- InAlS₃ [R3̄c]: HSE06@PBE computed E_gap 2.3 eV
- Ga3AlAs4 [Cm]: PW91 computed E_gap 0.8 eV; vs expt.: Ga0.75Al0.25As (alloy, F-43m): band gap = 1.81 eV (film, 300 K, direct, reflectivity)
- zinc selenide (ZnSe) [P6₃mc], lattice fixed to that of ZnS: DFT-PBEsol computed E_gap 1.9 eV; vs expt.: unstrained ZnSe (wurtzite, P63mc): band gap = 2.8 eV (0 K, direct)
- HfW₂CrN₂ [P4mm]: DFT (LDA) computed E_gap 0.0 eV
- Ni2Si [P-62m], at 5 GPa: DFT-PBE computed E_gap 0.0 eV; vs expt.: Ni2Si (Pnma) at ambient pressure: band gap = 0 eV (metallic, no gap)
- CePtSi₂ [Cmcm], ε_biax = +0.5% in the (100) plane: DFT-PBE computed E_gap 0.0 eV; vs expt.: unstrained CePtSi2 (Cmcm): band gap = 0 eV (a metal, no gap)
- BaCuSb [P6₃/mmc], at p = 1 GPa: BLYP computed E_gap 0.0 eV
- InGaAl₂P₄ [Pm], +6.75% [001]/[100] shear strain: GW (G0W0 from PBEsol) computed E_gap 1.9 eV
- WMo₃S₈ [P6̄m2], lattice fixed to that of WMo₃Se₈: rev-vdW-DF2 computed E_gap 0.4 eV
- aluminum arsenide (AlAs), ε_biax = +2.25% in the (001) plane: GW (G0W0 from PBE) computed E_gap 1.8 eV; vs expt.: unstrained AlAs (F-43m): band gap = 2.2 eV (298 K)
- SnSi₂Ge₃ [C222], ε_biax = +1% in the (001) plane: HSE06@PBE computed E_gap 0.8 eV
- Al₄Sb₃Bi [Cm], lattice fixed to that of Ga₄Sb₃Bi: LAK computed E_gap 1.2 eV
- MgPbSSe [R3m], ε_biax = -2.4% in the (112̄0) plane: GW (G0W0 from PBE) computed E_gap 1.2 eV
- In₂GaAl₃P₆ [P3m1]: PBEsol0 computed E_gap 2.6 eV
- CdZn₃S₂Te₂ [Amm2], Ima2 ordering: PBE0@PBE computed E_gap 2.1 eV
- theta-alumina, (001)-plane biaxial strain: +2%, cell clamped out of plane: HSE06@PBE computed E_gap 5.9 eV; vs expt.: unstrained Al2O3 (θ, C2/m): band gap = 7.4 eV
- In₂GaAlO₆ [Cm], ε_[100] = -1.2%, uniaxial: DFT (LDA) computed E_gap 1.2 eV
- rhombohedral FeF3 [R-3c], +1.5% biaxial strain in the (0001) plane: HSE03 computed E_gap 5.2 eV
- Sn₂CdS₃ [P3̄m1]: hybrid DFT (HSE06) computed E_gap 0.6 eV
- sodium tetrahydroxyborate (NaH₄BO₄) [P2₁/c], at p = 2 GPa: r2SCAN+rVV10 computed E_gap 5.8 eV
- TaCo₃ [R3̄m], uniaxial ε_[0001] = +4.5%, ε⊥ = 0: DFT-PBEsol computed E_gap 0.0 eV
- gallium tantalate (GaTaO₄) [Cmc2₁]: DFT-PBE computed E_gap 2.4 eV; vs expt.: GaTaO4 (P2/c): band gap = 4.61 eV (powder, diffuse reflectance)
- AgScOS [P3m1], lattice fixed to that of AgInOS: DFT (r2SCAN) (remark: doubtful: the gap is so narrow that the bands may be crossed or inverted) computed E_gap 0.1 eV
- Hg4SSe3 [P3m1], on the lattice of Cd4SSe3: r2SCANh (remark: doubtful: the k-mesh, or the interpolation on it, may be too coarse) computed E_gap 0.3 eV